## TiSnS4, sheet
RPBE results
electron affinity: 6.32 eV

## In2Si2O7 [C2/m]
HSEsol results
calculated direct band gap: 4.373 eV

## BiSbS₂I₂ [Pmn2₁, #31]
r2SCAN+rVV10 results
hole eff. mass (directional harmonic avg.): 0.562 m_0

## TlI [Cmcm]
HSE06@PBE results
calculated direct band gap: 2.668 eV
lab value: band gap = 2.8 eV

## WSi₂ [Immm, #71], on the lattice of TiSi2
PBEsol results
calculated electronic band gap: 0.00 eV
lab value: WSi2 (hexagonal, P6222): band gap = 0.4 eV (film, from temperature dependence of resistivity, resistivity versus temperature)

## MnFe2Co2Ni7 [Amm2]
SevenNet-0 (machine-learned potential) results
lowest Γ-point phonon frequency excluding acoustic modes (imaginary reported as negative): 76.96 cm-1

## ordered Na₀.₅Li₀.₅Ta₀.₅Nb₀.₅O₃ [R3, #146], +0.5% uniaxial strain along [1-100]
PBE0@PBE results
calculated direct band gap: 5.784 eV

## PbAs2CSe5 [P3m1]
HSE06@PBE results
calculated electronic band gap: 0.34 eV

## Ni3Fe [Fm-3m]
r2SCAN+rVV10 results
average band velocity magnitude at EF: 2.427 10⁵ m/s
largest on-site spin moment: 3.148 μ_B
lab value: Ni3Fe (Cu3Au type, Pm-3m): ordered moment = 2.99 μB (for Fe, ordered state)

## corundum-type In₂O₃ [R-3c, #167]
PBE results
remark: without LO-TO splitting
ω_max(Γ): 566 cm-1
lab value: highest zone-centre phonon = 590 cm⁻¹ (the highest Raman-active mode, of Eg symmetry, at room temperature, by Raman scattering, on a powder)

## Al₃PAs₂ [I-4m2, #119]
PBE results
stiffness matrix element C13: 52.77 GPa
stiffness matrix element C33: 110.1 GPa
stiffness matrix element C44: 53.96 GPa
Poisson's ratio (Voigt–Reuss–Hill average): 0.256
Vickers hardness (empirical model): 6.366 GPa
polycrystalline longitudinal elastic wave velocity vl: 6.326 km s⁻¹

## Cu₃NiIr₂Co₂ [P1, #1], +0.8% biaxial strain in the (001) plane
MACE-MPA-0 (machine-learned potential) results
elastic strain energy: 1.859 meV/atom
average in-plane stress (σxx + σyy)/2 (tensile > 0): 2.944 GPa